Computed values

PBE+U predicts that Ba2Ni7F18 [P-1] has a maximum local spin moment of 1.840 μ_B.
PBE+U predicts that MnNiV2O6 [P-1] has a maximum local spin moment of 4.590 μ_B.
PBE+U predicts that TlCrMo2O8 [P-3m1] has a maximum local spin moment of 2.870 μ_B.
HSE06 predicts that La2Mn2N3Cl3 [P-6m2] (on the lattice of In2Mn2N3Cl3) has a maximum local spin moment of 3.925 μ_B.
PBEsol gives Li2CrF6 [P42/mnm] a maximum local spin moment of 1.914 μ_B.
r2SCAN gives CoCr2O4 [F-43m] (-0.75% biaxial strain in the (111) plane) a maximum local spin moment of 2.890 μ_B, an elastic strain energy of 1.441 meV/atom and an average of the two in-plane principal stresses (tension taken as positive) of -2.712 GPa.
PBE+U predicts that CsBaVF7 [Cmcm] has a maximum local spin moment of 1.010 μ_B.
PBE gives VRh2As12 [C2/c] a maximum local spin moment of 0.000 μ_B.
As measured, BaMnSb2 (I4/mmm) has an ordered moment of 3.95 μB (for Mn, at 4 K, by neutron diffraction, on a single crystal). PBE predicts that BaMnSb2 [I4/mmm] has a maximum local spin moment of 3.769 μ_B.
LDA predicts that Pb2TiTaO6 [P4/mmm] (+1.6% uniaxial strain along [110], other dimensions held) (remark: doubtful) has a maximum local spin moment of 0.000 μ_B.
HSE06 gives MgCoAsCl [P3m1] a maximum local spin moment of 1.878 μ_B.
r2SCAN gives Li2CoCrF7 [C2/m] a maximum local spin moment of 2.900 μ_B.